First-principles data

formula; symmetry; system; functional; theoretical electronic band gap [eV]; experimental value
Mo3 Se8 W1; R3m; -; HSE06+D3; 1.49; -
Cd2 Ta3; I4/mmm; -; TM; 0.00; -
hexagonal Ni₃In; -; under 16 GPa; PBEsol; 0.00; Ni3In (P63/mmc) at ambient pressure: band gap 0 eV (a metal, no gap)
Fe1 Rh1 Ti4; P4/mmm; -; HSE06; 0.00; -
In2Ga3As2Sb3; R3m; +1.6% biaxial strain in the (0001) plane; r2SCAN; 0.00; -
Mg5Zn3; Cmmm; on the lattice of Mg5Au3; HSE06; 0.00; -
Hf1 O4 Si1; Cmmm; +2.4% equibiaxial strain in (010); vdW-DF3-opt2; 1.82; unstrained Hf1 O4 Si1 (amorphous): band gap 6.0 eV
In2Ga2Al3Sb7; R3m; -; r2SCAN; 0.21; -